Computed values

[PBEsol] IrRhAl2 in P4/mmm, tetragonal, -1% equibiaxial strain in (001): density of states N(E) averaged over approximately EF ± 0.2 eV = 0.324 states/eV per atom, average Fermi velocity = 4.164 10⁵ m/s, strain energy = 2.953 meV atom⁻¹, ⟨σ∥⟩ (tension positive) = -3.213 GPa
[PBE+D3(BJ)] VTaSe4 in P-6m2, hexagonal, -0.8% equibiaxial strain in (0001): density of states N(E) averaged over approximately EF ± 0.2 eV = 0.626 states/eV per atom, spin polarization near the Fermi level = -20.87 %, maximum local spin moment = 0.808 Bohr magnetons, strain energy = 1.758 meV atom⁻¹, ⟨σ∥⟩ (tension positive) = -1.634 GPa
[PBEsol] PtCu in P4mm, tetragonal, ε = -4.5% along [100], all other strain components zero: density of states N(E) averaged over approximately EF ± 0.2 eV = 0.723 states/eV per atom
[PBE] Nb2CN in P4/mmm, tetragonal, applied [001]–[110] shear of +3% (remark: doubtful: the differences between the cells may be largely numerical noise or rounding): density of states N(E) averaged over approximately EF ± 0.2 eV = 0.455 states/eV per atom
[PBE] PrNi2B2C in I4/mmm, tetragonal: density of states N(E) averaged over approximately EF ± 0.2 eV = 1.562 states/eV per atom, spin polarization near the Fermi level = 70.12 %, maximum local spin moment = 1.753 Bohr magnetons
[r2SCAN] WCrGe2Si2 in Amm2, orthorhombic, +1% equibiaxial strain in (100) (remark: doubtful): density of states N(E) averaged over approximately EF ± 0.2 eV = 0.099 states/eV per atom
[PBEsol] WMoC2 in Pmm2, orthorhombic, applied [100]–[010] shear of +1.12%: density of states N(E) averaged over approximately EF ± 0.2 eV = 0.186 states/eV per atom, average Fermi velocity = 5.061 10⁵ m/s, strain energy = 1.204 meV atom⁻¹, shear stress component = 3.348 GPa
[PBEsol] Hf2Ta3C5 in R-3m, rhombohedral, uniaxially strained by +1% along [1-100]: density of states N(E) averaged over approximately EF ± 0.2 eV = 0.256 states/eV per atom, strain energy = 1.647 meV atom⁻¹, uniaxial stress (+ tensile, − compressive) = 4.989 GPa
[PBE] TiFePt3Ni3 in P-4m2, tetragonal, at the lattice parameters of CoFePt3Ni3: density of states N(E) averaged over approximately EF ± 0.2 eV = 0.526 states/eV per atom, spin polarization near the Fermi level = -62.94 %, maximum local spin moment = 3.197 Bohr magnetons
[PBE] MoW2GeSi5 in Cm, monoclinic: density of states N(E) averaged over approximately EF ± 0.2 eV = 0.113 states/eV per atom
[PBEsol] YScFe4 in F-43m, cubic, -0.5% equibiaxial strain in (001): density of states N(E) averaged over approximately EF ± 0.2 eV = 0.805 states/eV per atom, spin polarization near the Fermi level = 11.53 %, maximum local spin moment = 1.624 Bohr magnetons, strain energy = 0.406 meV atom⁻¹, ⟨σ∥⟩ (tension positive) = -0.973 GPa
[PBE] Cs2TaPAs in Immm, orthorhombic (remark: doubtful): density of states N(E) averaged over approximately EF ± 0.2 eV = 1.144 states/eV per atom
[PBE] HfTaCSi in R3m, rhombohedral, -1.2% equibiaxial strain in (0001): density of states N(E) averaged over approximately EF ± 0.2 eV = 0.534 states/eV per atom, average Fermi velocity = 4.737 10⁵ m/s, strain energy = 2.961 meV atom⁻¹, ⟨σ∥⟩ (tension positive) = -2.719 GPa
[LDA (VWN)] ZrVC2 in R-3m, rhombohedral, uniaxially strained by -2.4% along [11-20]: density of states N(E) averaged over approximately EF ± 0.2 eV = 0.447 states/eV per atom, average Fermi velocity = 3.963 10⁵ m/s
[PBE] CoPtNi2 in P2/m, monoclinic: density of states N(E) averaged over approximately EF ± 0.2 eV = 1.270 states/eV per atom, average Fermi velocity = 2.630 10⁵ m/s, spin polarization near the Fermi level = -69.14 %, maximum local spin moment = 1.758 Bohr magnetons
[LAK] Cd5S4Te in R-3m, rhombohedral: density of states N(E) averaged over approximately EF ± 0.2 eV = 0.102 states/eV per atom
[r2SCAN+rVV10] AlBNSb in P3m1, trigonal: density of states N(E) averaged over approximately EF ± 0.2 eV = 0.241 states/eV per atom
[PBEsol] NbMoCN in P3m1, trigonal, uniaxially strained by +2% along [1-100]: density of states N(E) averaged over approximately EF ± 0.2 eV = 0.294 states/eV per atom, strain energy = 4.997 meV atom⁻¹, uniaxial stress (+ tensile, − compressive) = 7.715 GPa
[AM05] cubic TiC: density of states N(E) averaged over approximately EF ± 0.2 eV = 0.152 states/eV per atom, average Fermi velocity = 5.568 10⁵ m/s, modulus of rigidity (Hill average) = 190.2 GPa, Young's modulus E in the Hill approximation = 462.3 GPa, stiffness matrix element C11 = 564.4 GPa, stiffness matrix element C12 = 123.3 GPa [expt.: shear modulus = 183 GPa (polycrystal, 298 K), Young's modulus = 451 GPa (fcc), C11 = 500 GPa, C12 = 113 GPa (cubic, single crystal, 298 K)]
[WC] CoNiO2 in R-3m: density of states N(E) averaged over approximately EF ± 0.2 eV = 0.667 states/eV per atom, average Fermi velocity = 1.307 10⁵ m/s, spin polarization near the Fermi level = -99.61 %, maximum local spin moment = 2.363 Bohr magnetons
[PBE] NiSi2 in Fm-3m, cubic, +2% equibiaxial strain in (111): density of states N(E) averaged over approximately EF ± 0.2 eV = 0.317 states/eV per atom, average Fermi velocity = 6.751 10⁵ m/s, ⟨σ∥⟩ (tension positive) = 4.703 GPa
[MS2] Hf2P in P-62m, hexagonal, -1.5% equibiaxial strain in (0001): density of states N(E) averaged over approximately EF ± 0.2 eV = 0.525 states/eV per atom
[r2SCAN] ZrNbSi2 in Pmmm, orthorhombic, P = 10 GPa: density of states N(E) averaged over approximately EF ± 0.2 eV = 0.493 states/eV per atom
[LDA] C15 ZrMo2 in Fd-3m, cubic, uniaxially strained by -1.6% along [110]: density of states N(E) averaged over approximately EF ± 0.2 eV = 0.560 states/eV per atom